Computed values

[HSE06] orthorhombic ScHfPt (Pnma), neutral platinum vacancy defect (Vac(Pt)), 24 atoms per supercell: mean density of states in a window of roughly ±0.4 eV centred on E_F = 0.466 states/eV per atom
[PBEsol] chalcopyrite silver aluminum ditelluride: lattice parameter a = 6.284 Å, c-axis lattice parameter = 12.12 Å, ρ_calc = 5.414 g/cm^3, average nearest-neighbor distance = 2.662 Å, average distance d_avg from Al to the 4 nearest atoms = 2.634 Å; vs lab value: a = 6.309, c = 11.85 Å (chalcopyrite, 298 K)
[r2SCAN] hexagonal TaRh3 (P6_3/mmc), (0001) surface plane, 6.6 Å thick film: γ_surf = 2.64 J m-2
[r2SCAN] HfWSi (Pnma), Nb substituting for Hf, 1 in 8: mean density of states in a window of roughly ±0.4 eV centred on E_F = 0.406 states/eV per atom
[SOGGA] monoclinic Cu2GeTe3 (copper germanium telluride) (Cm): mean density of states in a window of roughly ±0.4 eV centred on E_F = 0.238 states/eV per atom
[PET-OMAD-S (machine-learned potential)] orthorhombic CaAuIn (Pnma), (100) surface plane, 14.6 Å thick film: γ_surf = 0.80 J m-2
[PBEsol] hexagonal ScZr2Zn6 (P6/mmm): mean density of states in a window of roughly ±0.2 eV centred on E_F = 0.748 states/eV per atom, G_VRH = 64.46 GPa, modulus of elasticity (Hill average) = 160.7 GPa, C11 = 216.4 GPa, C12 = 52.42 GPa, C13 = 75.52 GPa
[HSE06] tetragonal MgY2CrB (P4/mmm): bulk modulus B = 64 GPa
[HSE06] RbMgAgTe2 (I-4m2), (100) surface, 6.7 Å film: ionization potential (IP) = 4.09 eV
[HSE06] rhombohedral Sn2Si7C (R3m), oxygen substituting for carbon (O(C)), 1 out of 4: mean density of states in a window of roughly ±0.4 eV centred on E_F = 0.064 states/eV per atom
[r2SCAN+SOC] orthorhombic Ta2MoN3 (Pmc2_1): mean density of states in a window of roughly ±0.4 eV centred on E_F = 0.407 states/eV per atom
[HSE06] tetragonal FeNiZn2 (P4/mmm): mean density of states in a window of roughly ±0.2 eV centred on E_F = 0.339 states/eV per atom, near-E_F spin polarization = -29.60 %, largest atomic spin magnetic moment = 3.099 μB
[HISS] rhombohedral Ba4N2HBr (R-3m), (11-20) surface plane, 4.0 Å thick film: ionization potential (IP) = 2.76 eV
[SCAN] orthorhombic Rb2Cu2HfTe4 (C222) (remark: doubtful: it includes the strain energy of another functional's geometry): formation enthalpy = -0.82 eV/atom
[r2SCAN] ZnIn2S4 (P63mc), sheet, 1 layer: calculated E_gap = 0.00 eV; vs lab value: ZnIn2S4 (hexagonal layered, P63mc): band gap 2.88 eV (few layers, 20 layers, optical absorption)
[PBEsol] trigonal InGaAl4P6 (P3m1), neutral aluminum vacancy defect (Vac(Al)) (site 4 of 4), 48-atom supercell, referenced to the pure elements: energy of formation = 4.67 eV
[r2SCAN] orthorhombic MgPtPdAu (Pmmm), cadmium substituting for magnesium (Cd(Mg)), 1 out of 8: substitution energy E_sub = 1.09 eV
[PBEsol] monoclinic Zr4NiS8 (C2/m), (100) surface plane, 12.5 Å thick film: net magnetization = 0.03 Bohr magnetons per atom
[HSE06] CsYbS2 (R-3m), (11-20) surface, 7.9 Å film (remark: 4f levels left out): calculated minimum direct energy gap = 3.405 eV
[PBEsol] Pb4Cd2Te3Se3 (C2) (remark: doubtful: the gap is so narrow that the bands may be crossed or inverted): calculated E_gap = 0.02 eV
[optB88-vdW] trigonal ordered Hf0.75Zr0.25Se0.75Te1.25 (P3m1), iodine substituting for tellurium (I(Te)) (site 1 of 5), 1 out of 20: mean density of states in a window of roughly ±0.4 eV centred on E_F = 0.266 states/eV per atom
[r2SCAN] triclinic In3Ga4AsSb6 (P1): calculated electronic gap between occupied and empty levels = 0.041 eV
[HSE06] LaSe2 (Pma2), Cl substituting for Se (site 1 of 4), 1 in 16: calculated largest spacing between adjacent energy levels near the Fermi level = 0.469 eV, calculated electronic gap between occupied and empty levels = 0.000 eV; vs lab value: LaSe2 (P21/c): band gap 1.06 eV (film, optical transmission)
[vdW-DF-cx] orthorhombic SnPbS2 (Pmmm), neutral tin on the lead site (Sn(Pb)) (site 1 of 2), 24-atom supercell, referenced to the pure elements (remark: doubtful: it includes the strain energy of another functional's geometry): energy of formation = 0.20 eV